## InRh<sub>2</sub>Zr (Fm-3m, no. 225)
GGA-PBE results
formation energy: -0.7 eV/atom

## Al<sub>10</sub>Co<sub>2</sub>Ir<sub>7</sub> (R-3m, no. 166)
r²SCAN results
magnetic moment: 0.0 μB/atom

## Li<sub>3</sub>NaO<sub>8</sub>S<sub>2</sub> (P2, no. 3)
r²SCAN results
electronic permittivity by r2SCAN: 2.19

## RuSi<sub>2</sub> (Fm-3m, no. 225)
r²SCAN results
volume: 15 Å³/atom

## Li<sub>2</sub>MnNiO<sub>4</sub> (P2/c, no. 13)
GGA-PBE results
largest atomic moment: 2.39 μB
magnetisation: 0.00 T
lead of parallel spins over the best other order: -39 meV per magnetic atom

## HfLu<sub>2</sub>O<sub>4</sub>S (Cmcm, no. 63)
HSE results
calculated least direct gap: 4.46 eV

## NaBrO3 (sodium bromate) (P2_13, no. 198)
DD-r²SCANH with spin-orbit coupling results
excess of the least direct gap over the band gap by DD-r2SCANH: 0.00 eV

## Ni<sub>2</sub>Se<sub>3</sub>Ta (P2<sub>1</sub>/m, no. 11)
r²SCAN+rVV10 results
remark: the magnetic order is undecided
magnetic moment: 0.0 μB/atom

## Mg3Se5I4 (C2)
HSE06+D3 results
magnetic moment: 0.0 μB/atom

## Cl<sub>3</sub>RbSc (P6<sub>3</sub>/mmc, no. 194)
r²SCAN+rVV10 results
remark: the magnetic order is undecided
magnetic moment: 0.0 μB/atom

## LiMnN (P42/mmc)
r²SCAN results
magnetic moment: 0.0 μB/atom

## Al2O2BrCl (Amm2)
r²SCAN+rVV10 results
formation energy: -2.5 eV/atom

## KVWCl6 (P-6)
r²SCAN+U+rVV10 results
formation energy: -1.5 eV/atom

## NaO<sub>5</sub>PTc (Pna2<sub>1</sub>, no. 33)
r²SCAN results
density: 3.92 g/cm³
cohesive energy: 5.17 eV/atom

## CmWO<sub>3</sub>N (Cc, no. 9)
r²SCAN+rVV10 results
density: 10.29 g/cm³
energy above competing phases: 27 meV/atom
cohesive energy: 6.80 eV/atom

## Ge<sub>6</sub>Lu<sub>4</sub>Ru<sub>7</sub> (Im-3m, no. 229)
r²SCAN results
volume: 16 Å³/atom
experimental value: volume 16.45 Å³/atom (diffraction)

## Cd<sub>3</sub>Te<sub>4</sub>Tl<sub>2</sub> (I-42d, no. 122)
r²SCAN+rVV10 results
magnetic moment: 0.0 μB/atom

## Ir<sub>3</sub>LaSi<sub>2</sub> (P6/mmm, no. 191)
the RPA on formation and cohesion (on PBE's orbitals) results
formation energy by the RPA: -0.90 eV per atom

## Bi<sub>2</sub>Br<sub>2</sub>HfO<sub>4</sub> (I4/mmm, no. 139)
r²SCANh results
formation energy: -2.0 eV/atom

## HfSiTe (P4/nmm, no. 129)
rev-vdW-DF2 results
formation energy: -0.7 eV/atom

## AlO<sub>4</sub>V (P2<sub>1</sub>/c, no. 14)
r²SCAN results
density: 2.37 g/cm³
energy above competing phases: 36 meV/atom
cohesive energy: 6.09 eV/atom

## NiS<sub>2</sub>V (P-3m1, no. 164), no spin
r²SCAN results
formation energy: -0.7 eV/atom

## AgF<sub>6</sub>Ta (R-3, no. 148)
r²SCAN+U results
density: 5.17 g/cm³

## BeMoN<sub>4</sub>Zn<sub>2</sub> (Pc, no. 7)
r²SCAN+rVV10 results
volume: 11 Å³/atom